Computed values

Task: estimate the rev-vdW-DF2 result for a two-dimensional structure of Pb₃CSe [P3m1] (thickness of 2 layers) (remark: doubtful).
Answer: electron work function 3.78 eV

Q: What does rigid-ion Morse (force field) give for MgZn₂O₃ [Ama2]?
A: The volume per atom is 14.5 Å³ per atom.

Task: estimate the PBEsol result for MgAu2PbSn2 [R3m].
Answer: volume per atom 24.3 Å³ per atom

Q: What does RPBE give for B2 PdAl?
A: The enthalpy of formation is -0.85 eV/atom.
As measured, PdAl (phase not stated) has a formation enthalpy of -185 kJ/mol.

Q: What does PBE+D3(BJ) give for 4H-SnS₂ [P6₃mc]?
A: The electron effective mass m* is 0.37 m_e.

Q: What does PBEsol give for a neutral missing Zn atom in TiZnTe₄ [P2/m] (24 atoms per supercell)?
A: The mean radial shift ⟨Δr⟩ of the defect's first neighbours (negative if inward) is -0.090 Å and the maximum host-atom displacement Δr_max is 0.175 Å.

Task: estimate the PBE result for a Ti atom occupying a Hf lattice site in HfZr₂N₃ [Pmmn] (1 out of 4).
Answer: near-Fermi-level density of states (DOS, window half-width ≈ 0.4 eV) 0.343 states/eV per atom

Task: estimate the PBE result for PtNiTe₂ [P3̄m1].
Answer: near-Fermi-level density of states (DOS, window half-width ≈ 0.2 eV) 0.652 states/eV per atom

Q: What does LDA give for the (10-10) surface of wurtzite InN [P63mc] (12.3 Å film) (remark: doubtful: it includes the strain energy of another functional's geometry)?
A: The surface energy σ is 1.49 J m⁻².

Q: What does SevenNet-l3i5 (machine-learned potential) give for a neutral missing O atom (4-fold site) in monoclinic HfO₂ [P2₁/c] (24-atom cell, O-rich growth conditions)?
A: The E_f is 7.08 eV.

Q: What does HSE06 give for a two-dimensional structure of SbGaSe₂Te?
A: The calculated electronic band gap is 0.47 eV.

Q: What does PBEsol give for Zn substituting for Al in RuCuAl4 [P4/mmm] (12.5% Zn)?
A: The near-Fermi-level density of states (DOS, window half-width ≈ 0.4 eV) is 0.356 states/eV per atom.

Q: What does PBEsol give for an In atom occupying a Sn lattice site in chalcopyrite CdSnSb₂ (biaxial ε∥ = +0.75% on (001), 12.5% In)?
A: The calculated occupied-unoccupied gap is 0.000 eV.

Q: What does SCAN give for a sheet of BiGaCS [R3m] (2 layers) (remark: doubtful)?
A: The ionization potential is 6.37 eV.

Task: estimate the revPBE result for a neutral Hf vacancy in HfZrO4 [P-4m2] (24-atom cell).
Answer: net spin magnetisation per cell 4 Bohr magnetons and largest single-site spin moment (m_max) 0.660 Bohr magnetons

Q: What does SevenNet-l3i5 (machine-learned potential) give for the (112̄0) surface plane of MgSnBi₂ [R3m] (film 4.8 angstroms in thickness)?
A: The surface energy σ is 0.26 J m⁻².

Task: estimate the r2SCAN+D3(BJ)-ATM result for the (110) surface plane of KF [Fm3̄m] (film 20.6 angstroms in thickness).
Answer: calculated electronic band gap 5.52 eV
In the lab, bulk KF (Fm-3m) shows a band gap of 10.8 eV.

Q: What does PBEsol give for the (110) surface of L10 NiPt [P4/mmm] (17.1 Å film) (remark: doubtful)?
A: The net magnetization is 0.56 μB/atom.

Q: What does LDA give for the (111) surface of Sc3In [Pm-3m] (5.2 Å film)?
A: The electron work function is 3.98 eV.

Task: estimate the PBEsol result for SnGeSb₂SeTe₄ [Cm].
Answer: volume per atom 30.1 Å³ per atom

Task: estimate the r2SCAN result for the (101̄0) surface plane of NaLaTe₂ [R3̄m] (film 7.9 angstroms in thickness).
Answer: calculated electronic band gap 1.90 eV

Q: What does PBE+D4 give for CeCuBi [F4̄3m]?
A: The Fermi-surface average of vF is 1.044 10⁵ m/s and the largest single-site spin moment (m_max) is 0.848 Bohr magnetons.

Q: What does r2SCAN give for the (112̄0) surface plane of MnCo [P6̄m2] (film 7.3 angstroms in thickness) (remark: doubtful)?
A: The electron work function is 4.47 eV.

Task: estimate the HSE06 result for a sheet of PbBr2 [R-3m] (1 layer).
Answer: calculated electronic band gap 3.75 eV
In experiments on bulk PbBr2 (Pnma), the band gap is 4.1 eV (8 K, two-photon excitation spectroscopy).